{"compound": "monoclinic Cu2Al2Se3S", "space_group": "C2", "method": "r2SCANh", "total magnetic moment per atom [μB/atom]": 0.00}
{"compound": "ZnCrO(PO4)", "space_group": "C2/c", "method": "HSE06", "enthalpy of formation [eV/atom]": -2.16}
{"compound": "tetragonal strontium gallium oxide (Sr3Ga2O6)", "space_group": "I4/mmm", "method": "r2SCAN0", "total magnetic moment per atom [μB/atom]": 0.00}
{"compound": "Rb2TeBr6", "space_group": "I4/m", "method": "HSE06", "computed smallest direct band-gap energy Eg,dir [eV]": 2.94}
{"compound": "CaCl2", "space_group": "Pbcn", "experiment": "CaCl2 (Pnnm): cohesive energy = 4.23 eV per atom; CaCl2 (hydrophilite, Pnnm): density = 2.15 g/cm³", "method": "r2SCAN", "crystallographic density Dx [g/cc]": 2.21, "energy relative to competing phases [meV per atom]": -253, "energy of cohesion [eV/atom]": 4.30}
{"compound": "monoclinic Ba3Ge4P6", "space_group": "P21/m", "method": "r2SCAN", "total magnetic moment per atom [μB/atom]": 0.00}
{"compound": "rhombohedral zirconium niobium carbide (Zr2Nb2C3)", "space_group": "R-3m", "system": "double counting: fixed, bands: pbesol, kelvin: 600", "method": "PBEsol+DMFT at 600 K with a fixed double counting, paramagnetic", "DMFT bandgap Eg in the PM phase [eV]": 0.0, "DMFT mass enhancement": 1.04, "Sommerfeld coefficient γ per formula unit from DMFT [mJ/(mol K²)]": 4.5, "largest long-lived local moment along one axis in paramagnetic DMFT [μ_B]": 0.08, "largest DMFT instantaneous on-site magnetic moment (z component) [μ_B]": 1.66}
{"compound": "CrReOF5·4H2O", "space_group": "P21", "method": "r2SCAN+U+rVV10", "remark": "the magnetic order is undecided", "largest local moment [μ_B]": 2.48, "saturation magnetization [T]": 0.27, "energy change from FM to the most stable non-FM ordering [meV per magnetic atom]": 0.0}
{"compound": "half-Heusler LiCaAs", "space_group": "F-43m", "method": "derived from VASP (r2SCAN) and from the RPA on formation and cohesion (on r2SCAN's orbitals)", "RPA correction to the DFT formation energy [eV/atom]": 0.075}
{"compound": "orthorhombic Hg2CdTeS2", "space_group": "Cmc21", "method": "r2SCAN+rVV10", "modulus of rigidity [GPa]": 14, "Young's modulus [GPa]": 38}
{"compound": "tetragonal Ni2O(SO4)", "space_group": "I41/amd", "method": "r2SCAN+U", "modulus of rigidity [GPa]": 65, "Young's modulus [GPa]": 168}
{"compound": "tetragonal gadolinium iron boride (GdFe2B2)", "space_group": "I4/mmm", "method": "r2SCAN", "total magnetic moment per atom [μB/atom]": 0.84}
{"compound": "cubic Sb", "space_group": "I-43m", "experiment": "Sb (amorphous): band gap = 0.1 eV", "method": "HSE06", "computed bandgap [eV]": 1.42}
{"compound": "(211)-oriented aragonite-type LaBO3 surface", "method": "r2SCAN", "specific surface energy [J/m2]": 0.88}
{"compound": "Gd3CuO6", "space_group": "Cmc21", "method": "r2SCAN+U", "enthalpy of formation [eV/atom]": -2.96}
{"compound": "Ca(N3)2", "space_group": "Fddd", "method": "r2SCAN", "computed bandgap [eV]": 3.90}
{"compound": "monoclinic barium magnesium chromium fluoride (BaMgCrF7)", "space_group": "P21/c", "system": "(10-1) surface plane", "method": "r2SCAN+U", "specific surface energy [J/m2]": 0.63}
{"compound": "cubic perovskite SrFeO3", "space_group": "Pm-3m", "system": "u: 5.0, double counting: following, bands: pbesol, kelvin: 600", "experiment": "SrFeO3 (Pm-3m): band gap = 0.0 eV (film, ellipsometry)", "method": "PBEsol+DMFT at 600 K with U = 5 eV, paramagnetic", "DMFT bandgap Eg in the PM phase [eV]": 0.0, "largest long-lived local moment along one axis in paramagnetic DMFT [μ_B]": 3.61, "largest DMFT instantaneous on-site magnetic moment (z component) [μ_B]": 3.78}
{"compound": "tetragonal Mn5Co3 intermetallic", "space_group": "P4/mmm", "method": "r2SCAN", "enthalpy of formation [eV/atom]": -0.14}
{"compound": "tetragonal Na2HgGeSe4", "space_group": "I-4", "method": "r2SCAN", "bulk modulus [GPa]": 27}
{"compound": "orthorhombic zirconium tin oxide (ZrSnO4)", "space_group": "Cmmm", "method": "HSE06", "enthalpy of formation [eV/atom]": -2.61}
{"compound": "orthorhombic Ga2Te2S", "space_group": "Imm2", "method": "AFQMC on the volume (with the RPA's size correction and r2SCAN+rVV10's curve)", "AFQMC bulk modulus [GPa]": 28.7, "V_AFQMC [A^3/atom]": 28.06}
{"compound": "orthorhombic calcium zinc oxide (CaZnO2)", "space_group": "Pnma", "method": "r2SCANh", "average volume per atom [A^3/atom]": 11.8}
{"compound": "orthorhombic zirconium tin selenide (ZrSn2Se4)", "space_group": "Pbam", "method": "HSE06", "computed bandgap [eV]": 1.01}